Simulation summary

crystal, symmetry, system, method, computed band gap [eV], observed
ZnSrSb2, No. 139, -, r2SCAN meta-GGA, 0.00, -
Zn2CaP2, No. 164, -, HSE06 hybrid DFT, 1.51, -
NiY4B2C3, No. 129, non-spin-polarized, r2SCAN meta-GGA, 0.00, -
TlH2PO4, No. 1, -, HSE06 hybrid DFT, 5.27, -
VBr2, No. 166, -, HSE06 hybrid DFT, 4.07, -
NbSeCl, No. 164, -, vdW-DF-cx, 0.00, -
sarcopside-type Ni3P2O8, -, -, r2SCAN+rVV10, 2.74, "band gap 4.74 eV (powder, diffuse reflectance)"
CsSO3F, No. 46, -, HSE06 hybrid DFT, 7.21, -